First-principles data

We ran DD-r2SCANH on Al2SrO4 (space group Pnma) (at 5 GPa) and found that its calculated minimum direct band gap is 7.838 eV. When Al2SrO4 (P21) at ambient pressure is measured, the optical gap is 6.5 eV (onset of fundamental absorption in VUV spectra).
When B3As2Sb (space group I-4m2) is calculated with HSE03, the calculated minimum direct band gap is 1.367 eV.